Simulation summary

[PBEsol] MgY2F8 (C2/m), +3% uniaxial strain along [010], other dimensions held: calculated Eg = 7.2 eV
[HSE06] ScInS₂ (#166): ΔHf = -1.5 eV per atom
[r2SCAN] CaCuPtSi₂ (#119), biaxially strained by +1.2% in the (001) plane: strain perpendicular to the (001) plane = -1.075 %
[PET-OMat-S (machine-learned potential)] InGa₃VSb₅ (#160): C44 = 13.60 GPa, Poisson's ratio νH in the Hill approximation = 0.326, aggregate compressional wave velocity VP = 3.531 km/s, isotropic aggregate VS = 1.794 km/s, ΘD (elastic) = 189.9 K
[r2SCAN+D3(BJ)] zirconium nitride bromide (#166): lowest q = 0 optical phonon frequency ν_opt (minus sign if imaginary) = 86.43 1/cm
[DSH+SOC] Li₂HgSiSe₂Te₂ (#42), +1.2% shear, axes [010] and [100]: calculated Eg = 1.6 eV
[PBEsol] Sc₃InAl₂N₆ (#156) (remark: without LO-TO splitting): maximum zone-center phonon frequency (no LO-TO splitting) = 700 1/cm
[HSE06] Hf₂Ti₃ZrN₆ (#164): near-Fermi-level density of states (DOS, window half-width ≈ 0.4 eV) = 0.323 states/eV per atom
[PET-OMat-S (machine-learned potential)] cadmium carbodiimide (#119) (remark: without LO-TO splitting): maximum zone-center phonon frequency (no LO-TO splitting) = 2053 1/cm
[r2SCAN] V₅Fe₂Ru (#65) (remark: doubtful): ΔHf = -0.2 eV per atom
[r2SCAN] ordered LiGaSTe₀.₅Se₀.₅ (#5): average volume per atom = 23 Å3/atom
[optB88-vdW] TiNBr (R-3m): average volume per atom = 16 Å3/atom [expt.: TiNBr (Pmmn): volume = 18.26 Å³/atom (diffraction)]
[AM05] MnCo₄Tl₂In (#47): near-Fermi-level density of states (DOS, window half-width ≈ 0.2 eV) = 0.928 states/eV per atom, spin polarization near EF = -4.28 %, largest atomic spin magnetic moment = 3.193 μB
[MACE-MPA-0 (machine-learned potential)] Nb₇Pt (#139), in the unit cell of V₇Pt (remark: without LO-TO splitting): maximum zone-center phonon frequency (no LO-TO splitting) = 367 1/cm
[PBEsol] CuPtSn₈ (#21) (remark: without LO-TO splitting): maximum zone-center phonon frequency (no LO-TO splitting) = 160 1/cm
[PET-OMAD-S (machine-learned potential)] Hg2ZnSeTe2 (Imm2), -2.4% uniaxial strain along [100] (remark: without LO-TO splitting): maximum zone-center phonon frequency (no LO-TO splitting) = 184 1/cm
[PBEsol] ordered Hg₀.₂₅Zn₀.₇₅S₀.₇₅Se₀.₂₅ (#160): electron effective mass = 0.11 m₀
[PBEsol] FeNiPd₇ (#42): calculated Eg = 0.0 eV
[r2SCAN] BaSiP2O8 (C2/m), -1% uniaxial strain along [010]: average volume per atom = 12 Å3/atom
[HSE06] Au₄CuSi (#65) (remark: doubtful: it includes the strain energy of another functional's geometry): ΔHf = 0.0 eV per atom
[PET-OMat-S (machine-learned potential)] B3 beryllium telluride, -2.25% axial strain in the [110] direction: lowest q = 0 optical phonon frequency ν_opt (minus sign if imaginary) = 460.7 1/cm, average lattice thermal conductivity at 300 K = 81.08 W m⁻¹ K⁻¹, average κL at 300 K (isotopically pure) = 159.5 W m⁻¹ K⁻¹
[HSE06] AgPdGa (#187), in the unit cell of MgPdGa: calculated Eg = 0.0 eV
[PET-OMAD-S (machine-learned potential)] In6NP2As3 (P3m1), +2% biaxial strain in the (0001) plane: E_strain = 7.436 meV atom⁻¹, direction-averaged in-plane stress σip (positive for tension) = 2.321 GPa
[PBEsol] YZr₂Au (#99): average volume per atom = 23 Å3/atom